Q: What does HSE06+D3 give for tetragonal silicon(IV) selenide (SiSe$_{2}$) (P-4m2, no. 115)?
A: The average volume per atom is 26 Å^3/atom.
Experimentally, SiSe2 (Ibam) has a volume of 28.28 Å³/atom (diffraction).

Q: What does hybrid DFT (HSE06) give for MgPb4Se5 (C2/m)?
A: The average volume per atom is 28 Å^3/atom.

Task: estimate the DFT (r2SCAN) result for tetragonal Ni$_{2}$CoSi$_{3}$ (P4/mmm, no. 123).
Answer: average volume per atom 11 Å^3/atom

Task: estimate the PET-OMat-S (machine-learned potential) result for monoclinic Al$_{2}$Zn$_{3}$Pd$_{2}$ (C2/m, no. 12).
Answer: average volume per atom 15 Å^3/atom

Task: estimate the DFT (r2SCAN) result for orthorhombic PtFeCa$_{4}$O$_{8}$ (Cmmm, no. 65).
Answer: average volume per atom 12 Å^3/atom

Q: What does PET-OMAD-S (machine-learned potential) give for monoclinic NbTaAsP (Cm, no. 8)?
A: The average volume per atom is 16 Å^3/atom.

Q: What does PET-OMAD-S (machine-learned potential) give for rhombohedral AlZnCuCa (R3m, no. 160)?
A: The average volume per atom is 20 Å^3/atom.

Q: What does DFT (r2SCAN) give for monoclinic diindium selenide (In$_{2}$Se) (P2$_{1}$/m, no. 11)?
A: The average volume per atom is 27 Å^3/atom.

Q: What does PET-OMat-S (machine-learned potential) give for tetragonal CrTa$_{3}$ (P4/mmm, no. 123)?
A: The average volume per atom is 17 Å^3/atom.

Task: estimate the DFT-PBEsol result for alpha-Zr$_{2}$N$_{2}$S.
Answer: average volume per atom 14 Å^3/atom
Experiment gives it a volume of 14.43 Å³/atom (diffraction).

Q: What does DFT-PBEsol give for tetragonal Al$_{8}$Au (I4/mmm, no. 139)?
A: The average volume per atom is 16 Å^3/atom.

Q: What does DFT-PBEsol give for Zr4AsN2S (P-6m2)?
A: The average volume per atom is 15 Å^3/atom.